Calculated properties

Formula  Space group  Case  Functional  Remark  Calculated VBM–CBM gap [eV]  experiment
Sc3ReO  Cmcm, No. 63  -  r2SCAN  -  0.00  -
Mg2SnSiN4  I-42m, No. 121  -  HSE06  -  2.67  -
Ag2Hf(PO4)2  P-1  no spin  r²SCANh  -  3.30  -
Li2PbGeS4  I-42m, No. 121  -  evGW0  -  3.65  band gap = 2.41 eV
Cd16Zn8TeSe16S7  Pm, No. 6  -  HSEsol  -  1.83  -
Cu2InAlSe3S  P1, No. 1  -  HSE06  -  1.60  -
PdSnSe2  Pmn2_1, No. 31  -  r²SCAN+rVV10  -  0.00  -
ZnV3O8  Iba2, No. 45  -  HSE06  -  2.88  -
TmCuW2O8  P2/c, No. 13  -  DD-r²SCANH  4f levels left out  2.14  -
BaCdS2  Pnma  -  HSEsol  -  2.80  -
Zr6ON  R32  -  HSE06  -  0.00  -
lead oxalate (PbC2O4)  C2/c, No. 15  -  DD-RSH-CAM with spin-orbit coupling  -  5.84  -
Zr3TiO8  I-42m, No. 121  -  HSE06  -  5.13  -
zinc borate phosphate (Zn3(BO3)(PO4))  Pna2_1, No. 33  -  evGW0  -  6.58  -
strontium peroxide (SrO2)  I4/mmm, No. 139  -  HSE06  -  4.67  -
hexaindium heptasulfide (In6S7)  P2_1/m, No. 11  -  r2SCAN  -  0.46  band gap = 0.64 eV (single crystal, electrical conductivity and Hall coefficient against temperature)
Ag2CdSnSeS3  Cm, No. 8  -  an optimally tuned hybrid with spin-orbit coupling  -  1.37  -
HSiAsO3  Pnma, No. 62  -  HSE06  -  6.09  -
Sn4SI6  C2/m, No. 12  -  HSE06  -  1.75  -
AgCuCdSnSe4  I-4, No. 82  -  r2SCAN  -  0.07  -
Ag2InAlSe4  I-4, No. 82  -  DD-r²SCANH with spin-orbit coupling  -  1.81  -
Mg16Cd7SnTe8Se16  Pm  -  HSEsol  -  1.61  -
Ti5N4  R-3m  -  HSE06  -  0.00  -
Cu2HfTe3  C2/m, No. 12  -  HSE06 with spin-orbit coupling  -  0.32  -
Ga2SbSe  P4/mmm, No. 123  -  r²SCAN+rVV10  -  0.00  -
Lu31GaO32(O2)16  Cm, No. 8  -  r2SCAN  -  4.05  -
pyrochlore Sm2Hf2O7  -  -  HSE06  4f levels left out  5.22  -
CeAg2In Heusler compound  -  -  r2SCAN  -  0.00  -
Al5C3N  P6_3mc, No. 186  -  HSE06  -  1.62  Al5C3N (alloy, P63/mmc): band gap = 2.2 eV
Sr7HfN6  Pbcn, No. 60  -  r2SCAN  -  1.57  -
bismuth scandate (BiScO3)  R3c, No. 161  -  r2SCAN  -  3.57  -
Ba2Zr3Nb4O18  P21/c  -  HSE06  -  4.87  -